## Ge₃Si₁₃ (space group Cm), biaxially strained by +1.6% in the (001) plane
GFN1-xTB (tight binding) results
volume: 22.8 Å³/atom

## MgZn₂O₃ (space group P3m1), at the lattice parameters of CdZn₂O₃
optB86b-vdW results
calculated smallest direct gap: 1.085 eV
experiment: MgZn2O3 (alloy, P63mc): band gap 3.99 eV (film, optical transmission)

## HfTiW₄ (space group F4̄3m)
SevenNet-l3i5 (machine-learned potential) results
formation energy: -0.11 eV/atom

## Pd₃Ta (space group I4/mmm), at the lattice parameters of Pd₃Cu
GGA-PBEsol results
elastic Debye temperature: 413.3 K